FeVN2 (space group R-3m) by MACE-MPA-0 (machine-learned potential) (remark: doubtful: it relaxed to a cell whose proportions differ from the given one's by over 8%; without LO-TO splitting) -> highest phonon wavenumber at q = 0 (without LO–TO splitting) 348 1/cm
Ge2CO6 (space group C222), on the lattice of Si2CO6 by PBE -> computed electronic band gap 4.0 eV
Au3In4Sn2 (space group #164), P-3m1 order with 67% unlike pairs by LDA (remark: doubtful: it includes the strain energy of another functional's geometry) -> formation energy from the elements -0.2 eV atom⁻¹
elemental antimony (Sb) (space group #221) by LDA -> mean magnitude of the group velocity on the Fermi surface 16.16 10⁵ m/s, Voigt–Reuss–Hill shear modulus 27.01 GPa, VRH Young's modulus 71.13 GPa, elastic stiffness coefficient c11 160.1 GPa, elastic stiffness coefficient c12 16.97 GPa, elastic stiffness coefficient c44 12.11 GPa; vs lab value: Sb (R-3m): Young's modulus = 80 GPa (293 K); Sb (trigonal, R-3m): shear modulus = 20 GPa
Na4In2SbAs (space group #123) by PBE (remark: doubtful) -> D(E) averaged from about 0.2 eV below to about 0.2 eV above EF 0.478 states/eV per atom
WMoSeSTe2 (space group #156), +1.5% biaxial strain in the (0001) plane by rev-vdW-DF2 -> unit-cell edge length a 3.433 angstrom, unit-cell parameter c 26.46 angstrom, D_calc 7.945 g/cc, mean nearest-neighbour distance 2.583 angstrom, shortest Mo–neighbor distance in the first coordination shell 2.456 angstrom, maximum first-shell Mo–neighbour separation r_max 2.734 angstrom
TiTaMo2 (space group Imm2) by PBEsol -> formation energy from the elements -0.2 eV atom⁻¹
PbCd4Se5 (space group #139), at 3 GPa by PBE -> unit-cell edge length a 4.087 angstrom, unit-cell parameter c 28.52 angstrom, D_calc 7.333 g/cc, mean nearest-neighbour distance 2.806 angstrom, avg. NN distance at the Cd site (6 neighbors) 2.867 angstrom
InAl6P5As2 (space group #44) by PET-MAD-S 1.6 (machine-learned potential) -> formation energy from the elements -0.6 eV atom⁻¹
titanium(IV) oxide (TiO2) (space group #154), -0.75% biaxial strain in the (0001) plane by PET-OMat-S+D3(BJ) (machine-learned potential) -> mean atomic volume 17 Å³ per atom; vs lab value: unstrained TiO2 (P42/mnm): volume = 10.41 Å³/atom (diffraction)
SnGe2SiO8 (space group #44), at 4 GPa by mBJ -> electron effective mass 0.33 mₑ
Ba2SnTiO6 (space group #225), +1% biaxial strain in the (001) plane by PET-OMat-S+D3(BJ) (machine-learned potential) (remark: without LO-TO splitting) -> highest phonon wavenumber at q = 0 (without LO–TO splitting) 719 1/cm
silicon(IV) bromide (SiBr4) (space group #14), -1.5% uniaxial strain along [001] by r2SCAN+D3(BJ) -> unit-cell edge length a 10.07 angstrom, cell length b 6.718 angstrom, unit-cell parameter c 10.01 angstrom, D_calc 3.484 g/cc, mean nearest-neighbour distance 2.193 angstrom, shortest Si–neighbor distance in the first coordination shell 2.191 angstrom; vs lab value: SiBr4 (P21/c): a = 10.132, b = 6.7, c = 10.239 Å (147 K, synchrotron X-ray powder diffraction, on the paper's own axes); unstrained SiBr4 (phase not stated): density = 3.292 g/cm³ (194 K, solid)
ordered CoGe0.25Si0.75 (space group #146), -0.5% biaxial strain in the (0001) plane by PBEsol -> total energy per atom referenced to zero strain 0.728 meV atom⁻¹, average in-plane stress (σxx + σyy)/2 (tensile > 0) -2.115 GPa
Ba2SrZr3O9 (space group P-3m1) by PBE -> electron effective mass 0.50 mₑ
ordered GaP0.4As0.6 (space group #160), -1.5% biaxial strain in the (0001) plane by PBE -> mean atomic volume 22 Å³ per atom